Simulation summary

GGA-PBEsol run on lanthanum dibromide, two-dimensional (2D) nanosheet, strained +2% along both in-plane axes finished: calculated bandgap = 0.00 eV
LDA run on ordered ZnS0.6Se0.4 (space group Cm) finished: electron band mass = 0.14 m0
SevenNet-0+D3(BJ) (machine-learned potential) run on tantalum(V) oxide (space group Cmmm) finished: total-energy difference E − E_I4/mmm = -156.0 meV/atom
MACE-MPA-0+D3(BJ) (machine-learned potential) run on AgCuCl2 (space group P3m1), under biaxial strain of +3.6% in the (0001) plane finished: lowest zone-centre optic mode frequency (negative when imaginary) = 20.62 cm⁻¹
r²SCAN run on 2H-tungsten diselenide finished: direction-averaged hole mass mh (harmonic mean) = 0.775 m0 [lab value: WSe2 (1H monolayer, P63/mmc): hole mass = 0.4 m_e (monolayer, doped, scanning SET compressibility)]
rev-vdW-DF2 run on CdCl2-type nickel dichloride, under biaxial strain of +2% in the (0001) plane finished: relative change in the (0001) interplanar spacing = -1.344 %
PBE+D3(BJ) run on rosiaite-type strontium metaantimonate, under biaxial strain of +1.5% in the (0001) plane finished: strain-induced change in total energy = 5.252 meV/atom, avg. in-plane stress (+ = tension) = 3.663 GPa
GGA-PBEsol run on CaHgBiF (space group P4/nmm) finished: lowest zone-centre optic mode frequency (negative when imaginary) = 19.21 cm⁻¹
GGA-PBE run on TiOS (space group F-43m) finished: V/N = 14.0 Å3/atom
Tersoff (force field) run on zinc-blende Si0.5Ge0.5, under biaxial strain of +3.6% in the (110) plane (remark: without LO-TO splitting) finished: highest optical phonon frequency at Γ = 431 cm⁻¹ [lab value: Si0.5Ge0.5 (diamond-type random alloy, Fd-3m): highest zone-centre phonon = 490 cm⁻¹ (film, 300 K, Raman scattering)]
GGA-PBE run on MoWS4, sheet, +4.5% uniaxial strain in its plane, at right angles to a shortest lattice vector finished: transverse in-plane strain ε_trans = -0.915 %
r²SCAN run on Ta2NbC3 (space group P-6m2), -2% uniaxial strain parallel to [0001] finished: ρ_calc = 10.46 g/cm³, average transverse strain = 0.449 %